DFT results

- hexagonal Hf3N4V in P-6m2, hexagonal: PBEsol calculated band gap 0.0 eV
- CaAl2Si2-type As2BaCd2: HSE06 calculated band gap 0.9 eV [measured: band gap 0.73 eV (powder, photoluminescence)]
- tetragonal MnNaSb in P4/nmm, tetragonal, -1.5% axial strain along [100] at fixed cross-section: HSE06 calculated band gap 1.6 eV
- tetragonal AuNiRh4 in P4/mmm, tetragonal: AM05+SOC calculated band gap 0.0 eV